DFT results

[r2SCAN] WC-type niobium nitride: density of states within about 0.4 eV of the Fermi energy = 0.125 states/eV per atom, Voigt–Reuss–Hill shear modulus = 226.9 GPa, Hill-averaged Young's modulus = 554.6 GPa, C11 = 601.5 GPa, C12 = 216.3 GPa, C13 = 138.6 GPa [lab value: NbN (hexagonal epsilon, P63/mmc): Young's modulus 510 GPa (ceramic, 300 K, ultrasonic measurements); NbN (phase not stated): shear modulus 156 GPa (isotropic average)]
[v2-sregTM] MoMnFeAl (P4mm, tetragonal), point defect Ti_{Mn}, 1 in 8: density of states within about 0.4 eV of the Fermi energy = 0.632 states/eV per atom
[MS-PBEl] ThPtAl (P31m, trigonal), point defect V_{Pt}⁰ (9-fold site), 54-atom cell: density of states within about 0.4 eV of the Fermi energy = 0.536 states/eV per atom
[HSE06] Au₆Ag₂Zn₃ (C2/m, monoclinic), point defect Mg_{Ag}, 1 in 6: density of states within about 0.4 eV of the Fermi energy = 0.224 states/eV per atom